At the r2SCAN level, Zr3Co4Si4 (space group Immm) (-2.4% biaxial strain in the (001) plane) shows a DOS within ~0.4 eV of EF of 0.612 states/eV per atom and an avg. in-plane stress (+ = tension) of -10.24 GPa.
According to HSEsol+SOC, TiNbSb (space group Pnma, #62) has a DOS within ~0.4 eV of EF of 0.386 states/eV per atom and a ΔE (vs. I4mm phase) of -33.08 meV per atom.
At the PET-OMat-S (machine-learned potential) level, YPt2Zn3 (space group P6/mmm, #191) shows a formation enthalpy of -0.74 eV atom⁻¹.
At the HSE06 level, rhombohedral Lu6MoO12 shows a theoretical band gap of 3.38 eV.
According to r2SCAN, roquesite (copper indium disulfide) has a volume per atom of 21.2 Å³/atom. In the lab, it shows a volume of 21.20 Å³/atom (diffraction).
At the r2SCAN level, V2Cr3 (space group I4/mmm) shows a volume per atom of 11.9 Å³/atom.
At the optPBE-vdW level, HfTi2Se6 (space group C2/m, #12) shows a DOS within ~0.2 eV of EF of 0.235 states/eV per atom.
At the PBEsol level, Zr10CrW (space group P-1, #2) shows a θD from elastic constants of 265.6 K.
According to PBEsol, NiAlAsSe (space group R3m) (on the lattice of ZnAlAsSe) has a DOS within ~0.2 eV of EF of 0.949 states/eV per atom, an average Fermi velocity of 3.408 10⁵ m/s, a spin polarisation near the Fermi level of -3.57 % and a maximum local spin moment of 0.094 μB.
According to HSE06, InTlF6 (space group R-3) has a theoretical band gap of 4.57 eV.
At the HSE06 level, HfNi4S4 (space group I-42m, #121) (-0.5% biaxial strain in the (110) plane) shows a theoretical band gap of 0.00 eV.
According to HSE06, Ni2GaS4 (space group Fd-3m) has a formation enthalpy of -0.38 eV atom⁻¹.
At the WC level, L12 Pd3Au (remark: doubtful) shows a DOS within ~0.2 eV of EF of 1.352 states/eV per atom.
According to r2SCAN, Cs2HfClBr5 (space group I4mm, #107) has a unit-cell parameter a of 7.704 Å, a lattice parameter c of 10.88 Å, a theoretical density of 4.521 g cm⁻³ and an average nearest-neighbor distance of 2.849 Å.
According to r2SCAN+D3(BJ), 4Hb-TaS2 (space group P63/mmc) (+1% biaxial strain in the (0001) plane) has a DOS within ~0.4 eV of EF of 0.521 states/eV per atom, a strain energy of 2.968 meV per atom and an avg. in-plane stress (+ = tension) of 2.454 GPa.
At the PBEsol level, SrCaLa2CoTe2O12 (space group R3) shows a magnetic moment per atom of 0.16 μB/atom.